formula & space group & theory & volume [Å³/atom] & experiment \\
\hline
Al$_3$As$_4$Ga & P3m1, trigonal & GFN1-xTB (tight binding) & 22.2 & - \\
GeO$_4$Sn & I4$_1$md, tetragonal & DFT (PBEsol) & 10.8 & - \\
Na$_2$S$_2$Zn & Ibam, orthorhombic & DFT (PBEsol) & 20.6 & - \\
Al$_2$GaLi$_3$O$_6$ & C2/m, monoclinic & DFT (PBEsol) & 8.3 & - \\
FeP$_2$Sc$_3$Y$_3$ & Amm2, orthorhombic & PET-OMat-S (machine-learned potential) & 21.1 & - \\
orthorhombic GeNi & Pnma, orthorhombic & MACE-MPA-0 (machine-learned potential) & 13.7 & volume = 13.40 Å³/atom (diffraction) \\
IrRuRh3NiAl6 & Fmmm & r2SCAN meta-GGA & 13.0 & - \\
FeSTe & Pmn2$_1$, orthorhombic & SevenNet-l3i5 (machine-learned potential) & 17.0 & - \\
Al3InSe4 & P1 & PET-OMat-S+D3(BJ) (machine-learned potential) & 25.5 & - \\
NbS$_4$W & Cm, monoclinic & PBE+D3(BJ) & 17.8 & - \\
Na3Y2InS6 & C2/m & DFT (PBEsol) & 21.7 & - \\
Ge$_2$S$_5$Sb$_2$ & Cm, monoclinic & DFT-LDA & 21.9 & - \\
AsO$_8$SbTa$_2$ & P1, triclinic & DFT (PBEsol) & 13.0 & - \\
S$_3$SeSn$_2$ & Pmc2$_1$, orthorhombic & MACE-MPA-0+D3(BJ) (machine-learned potential) & 22.9 & - \\
Hf$_2$S$_5$Se$_5$Sn$_3$ & P3m1, trigonal & PBE+D3(BJ) & 23.7 & - \\
BiNbC2 & R3m & PBE+D3(BJ) & 18.3 & - \\
LiORb & Pnma, orthorhombic & DFT (PBEsol) & 16.7 & volume = 17.11 Å³/atom (diffraction) \\
GaIn$_3$P$_4$ & R3m, rhombohedral & PET-OMat-S (machine-learned potential) & 25.0 & - \\
monoclinic Li$_2$O$_3$Zr & - & MACE-MPA-0 (machine-learned potential) & 10.5 & - \\
Cl$_4$N$_4$SnTiZr$_2$ & Fmm2, orthorhombic & r2SCAN+D3(BJ) & 18.9 & - \\
Ta$_3$Ti & Cmmm, orthorhombic & DFT (PBE) & 18.0 & - \\
Ga$_2$PSb & Pmc2$_1$, orthorhombic & r2SCAN meta-GGA & 24.2 & - \\
Al$_2$BIn$_2$P$_5$ & Cm, monoclinic & GFN1-xTB (tight binding) & 21.1 & - \\
Te$_2$Zr & C2/m, monoclinic & PBE+D3(BJ) & 28.4 & - \\